DFT results

Experimentally, Ba4Ge3S9Cl2 (P63) has a = 9.82, c = 12.054 Å (hexagonal). Ba4Ge3S9Cl2 (space group P63) was studied in HSEsol, where its unit cell dimension a equals 9.761 Å and its unit-cell parameter c equals 12.012 Å.
Experiment gives Mo3Ni2O8 (P63mc) a = 5.747, c = 9.863 Å (15 K, neutron powder diffraction). Mo3Ni2O8 (space group P6_3mc, #186) was studied in vdW-DF3-opt2, where its unit cell dimension a equals 5.757 Å and its unit-cell parameter c equals 9.734 Å.
In the lab, InBa2SbSe5 (Cmc21) shows a = 4.305, b = 18.968, c = 13.034 Å (153 K, X-ray diffraction, on the paper's own axes). InBa2SbSe5 (space group Cmc2_1, #36) was studied in revPBE+D3, where its unit cell dimension a equals 4.277 Å, its b-axis lattice constant equals 18.838 Å and its unit-cell parameter c equals 13.032 Å.
As measured, Lu2O3 (Ia-3) has a = 10.37 Å (cubic). bixbyite lutetium oxide was studied in optB88-vdW, where its unit cell dimension a equals 10.419 Å.